DFT results

monoclinic zinc tungstate; hybrid DFT (HSE06); theoretical largest gap near EF 4.413 eV; theoretical energy of the lowest unoccupied state relative to the highest occupied state 4.413 eV
SrCuSeF [P4/nmm, no. 129]; DFT (r2SCAN); theoretical largest gap near EF 1.754 eV; theoretical energy of the lowest unoccupied state relative to the highest occupied state 1.754 eV; vs experiment: SrCuSeF (P4/nmm): optical gap 2.8 eV (at an unstated temperature, by optical transmission, on a film)
In5GaSe6 [P3m1, no. 156]; DD-r²SCANH; theoretical largest gap near EF 1.347 eV; theoretical energy of the lowest unoccupied state relative to the highest occupied state 1.347 eV
MgCd3Te4 [I-42m]; PBE0; theoretical largest gap near EF 2.507 eV; theoretical energy of the lowest unoccupied state relative to the highest occupied state 2.507 eV
ordered Ga0.6Al0.4As0.6Sb0.4 [Cm, no. 8]; hybrid DFT (HSE06); theoretical largest gap near EF 1.408 eV; theoretical energy of the lowest unoccupied state relative to the highest occupied state 1.408 eV
KGdS2 [R-3m, no. 166], neutral gadolinium-site vacancy (V(Gd)), 28 atoms per supercell; DD-r²SCANH (remark: doubtful: the k-mesh, or the interpolation on it, may be too coarse); theoretical largest gap near EF 2.792 eV; theoretical energy of the lowest unoccupied state relative to the highest occupied state 0.540 eV; vs experiment: KGdS2 (R-3m): band gap 3.76 eV (doped, band edge in photoluminescence excitation)
Pt3CdO6 [Cmmm, no. 65]; DFT (r2SCAN); theoretical largest gap near EF 0.433 eV; theoretical energy of the lowest unoccupied state relative to the highest occupied state 0.433 eV
Bi2OSF2 [Pmc21], Sn substituting for Bi (7-fold site), 1 in 8; RS-DDH (remark: doubtful); theoretical largest gap near EF 1.557 eV
Zn14MgSi13O42 [R3, no. 146]; CAM-B3LYP; theoretical largest gap near EF 6.099 eV; maximum atom-resolved spin moment 0.273 Bohr magnetons
Sr2ScO3F [P4/nmm], neutral F vacancy, 28-atom cell; DD-RSH-CAM; theoretical largest gap near EF 2.944 eV; theoretical energy of the lowest unoccupied state relative to the highest occupied state 2.023 eV; net spin magnetisation per cell 1 Bohr magnetons; maximum atom-resolved spin moment 0.032 Bohr magnetons; vs experiment: undoped Sr2ScO3F (K2MgF4-type layered perovskite, I4/mmm): band gap 5.38 eV (powder, diffuse reflectance spectroscopy)
aluminum vanadate [F-43m, no. 216], oxygen-site selenium (Se(O)), 1-in-16 replacement; DD-RSH-CAM; theoretical largest gap near EF 5.843 eV; theoretical energy of the lowest unoccupied state relative to the highest occupied state 5.843 eV
GdH2O2Cl [P21/m], neutral H vacancy (site 2 of 2), 24-atom cell; DD-r²SCANH (remark: doubtful); theoretical largest gap near EF 3.935 eV